Simulation summary

With r2SCAN meta-GGA, we obtain for TaV2Ge2 (#127) (uniaxial [100] strain of -1%) a reflectance at 589 nm of 53.01 %, a refractive index at 589 nm of 3.191, an extinction coefficient at 589 nm of 3.099, a refractive index at 193 nm of 2.371 and an extinction coefficient at 193 nm of 2.526.

With GFN1-xTB (tight binding), we obtain for RuCoNi2Si8 (#166) (at 12 GPa) a volume of 13.7 Å³ per atom.

With r2SCAN+D3(BJ)-ATM, we obtain for Rb2Li4UO6 (#164) a hole mass (harmonic mean over directions) of 1.837 m_e.

With PET-OMat-S (machine-learned potential), we obtain for ZrNbFe3Co (#160) a volume of 13.7 Å³ per atom.

With DFT (PBEsol), we obtain for Y2ZrIr3 (#123) ((001) in-plane biaxial strain of +2%, no out-of-plane cell relaxation) a mean in-plane stress, positive in tension of 6.135 GPa.

With DFT (PBEsol), we obtain for MnFe4 (#12) ((001) biaxial strain, ε = +1.2%) a lattice constant a of 11.70 Å, a lattice constant b of 4.009 Å, a lattice constant c of 2.393 Å, a density of 8.325 g/cm³, a mean distance to the nearest neighbour of 2.393 Å and a shortest distance from Fe to its first shell of neighbours of 2.393 Å.

Calculations on PuS (Pm-3m) with r2SCAN meta-GGA yield an elastic constant C12 of 59.73 GPa, an elastic constant C44 of 45.52 GPa, a largest spin moment on one atom of 5.676 μB, a Poisson's ratio (Hill average) of 0.284, a longitudinal speed of sound in a polycrystal of 3.692 km/s and a transverse speed of sound in a polycrystal of 2.029 km/s.

Calculations on SnNbMoS6 (#156) with TPSS yield a density of states within about 0.2 eV of the Fermi level of 0.378 states/eV per atom.

Calculations on Cu4O3 (I41/amd) with HSE06 hybrid DFT yield a largest spin moment on one atom of 0.725 μB. Measurements on it find an ordered moment of 0.46 μB (single crystal, for Cu, single-crystal neutron diffraction).

With DFT (PBEsol), we obtain for PbMg2ZnTe4 (Pmm2) (on the lattice of HgMg2ZnTe4) a calculated band gap of 0.69 eV.

With mBEEF, we obtain for La3SnN2 (#139) a volume of 24.3 Å³ per atom.

Calculations on B1 plutonium monoantimonide ((001) biaxial strain, ε = +1.5%) with DFT (PBEsol) yield a density of states within about 0.2 eV of the Fermi level of 4.275 states/eV per atom, a mean Fermi velocity of 0.660 10⁵ m/s, a spin polarisation near the Fermi level of 97.65 %, a largest spin moment on one atom of 5.020 μB, an energy relative to the unstrained cell of 7.320 meV/atom and a mean in-plane stress, positive in tension of 2.566 GPa. Measurements on unstrained PuSb (Fm-3m) find an ordered moment of 0.75 μB (single crystal, for Pu, neutron diffraction).

With DFT (PBEsol), we obtain for Cd4S3Te (Cmmm) a lowest optical phonon at the zone centre (negative if imaginary) of -42.99 cm⁻¹.

Calculations on 1T-silicon ditelluride (#164) with r2SCAN+D3(BJ) yield a lattice constant a of 3.779 Å, a lattice constant c of 6.733 Å, a density of 5.649 g/cm³, a mean distance to the nearest neighbour of 2.709 Å, a shortest distance from Si to its first shell of neighbours of 2.709 Å and a longest distance from Si to its first shell of neighbours of 2.709 Å. Experiment gives SiTe2 (phase not stated) a density of 4.39 g/cm³.

Calculations on MgTi3Ir4 (R-3m) with r2SCAN meta-GGA yield a volume of 14.9 Å³ per atom.

With SevenNet-l3i5 (machine-learned potential), we obtain for CeZnMg (#194) a volume of 22.8 Å³ per atom.

With PET-OMat-S (machine-learned potential), we obtain for Sr2CoN2O8 (#12) (at 2 GPa) a volume of 13.0 Å³ per atom.

With HSE06+BSE, we obtain for Li5HCl4 (I4/mmm) (-1% uniaxial strain along [110]) a binding energy of the lowest direct exciton of 1.118 eV, an energy of the lowest bright exciton of 4.732 eV and a refractive index at 589 nm with excitons of 1.910.

Calculations on chalcopyrite silver indium telluride (at 2 GPa) with HSE12 yield a calculated smallest direct gap of 1.360 eV. Measurements on AgInTe2 (I-42d) at ambient pressure find a smallest direct gap of 1.12 eV (300 K, absorption).

Calculations on TiZrSnS6 (R-3) (R-3 order with 100% unlike pairs) with r2SCAN+rVV10 yield a volume of 21.9 Å³ per atom.

Calculations on Ni5Ge (#12) ((100) biaxial strain, ε = -1%) with DFT (PBEsol) yield a density of states within about 0.2 eV of the Fermi level of 1.319 states/eV per atom, a spin polarisation near the Fermi level of -18.26 %, a largest spin moment on one atom of 0.140 μB, an energy relative to the unstrained cell of 2.632 meV/atom and a mean in-plane stress, positive in tension of -3.855 GPa.

Calculations on Ta3WAl12 (Immm) (+1% biaxial strain in the (001) plane) with r2SCAN meta-GGA yield a longest distance from Al to its first shell of neighbours of 2.881 Å and a strain normal to the (001) plane of -0.305 %.

With HSE12s, we obtain for Ga (Pa-3) a calculated band gap of 0.00 eV. In the lab, Ga (Cmce) shows a band gap of 0 eV (a metal, no gap).

With SevenNet-l3i5 (machine-learned potential), we obtain for HfZr4C4O (I4/mmm) a volume of 12.9 Å³ per atom.

With SG4, we obtain for YNiGe2 (#63) a density of states within about 0.2 eV of the Fermi level of 0.411 states/eV per atom.

With PET-OMat-S (machine-learned potential), we obtain for In8P3Sb5 (Cm) (Cm order with 46% unlike pairs) an energy relative to the Cm order with 54% unlike pairs of 13.75 meV/atom.

Calculations on scheelite-type calcium molybdate (#88) ((100) biaxial strain, ε = +1.6%) with HSEsol yield a calculated smallest direct gap of 4.971 eV. Measurements on unstrained CaMoO4 (I41/a) find a band gap of 4.76 eV (single crystal, optical absorption edge).

With MACE-MPA-0 (machine-learned potential), we obtain for USn (#141) a formation energy of 0.07 eV per atom.

With DFT (PBEsol), we obtain for FeCoPt2Ni2 (#187) (at 6 GPa) a lattice constant a of 4.024 Å, a lattice constant c of 5.152 Å, a density of 14.30 g/cm³, a mean distance to the nearest neighbour of 2.404 Å, a shortest distance from Ni to its first shell of neighbours of 2.323 Å and a longest distance from Ni to its first shell of neighbours of 2.659 Å.

Calculations on Ba2SrIn3Ge3H3 (#146) with HSE06 hybrid DFT yield a calculated band gap of 0.93 eV.

Calculations on Cr2Fe5Ni (I4/mmm) with MEAM (force field) yield an elastic constant C44 of 75.20 GPa, a Poisson's ratio (Hill average) of 0.379, a longitudinal speed of sound in a polycrystal of 5.612 km/s, a transverse speed of sound in a polycrystal of 2.479 km/s and an elastic Debye temperature of 366.7 K.

With PET-OMAD-S (machine-learned potential), we obtain for Ir2CuAl4 (#166) a shear modulus (Hill average) of 52.50 GPa, a Young's modulus (Hill average) of 141.7 GPa, an elastic constant C11 of 262.3 GPa, an elastic constant C12 of 126.6 GPa, an elastic constant C13 of 101.8 GPa and an elastic constant C33 of 236.4 GPa.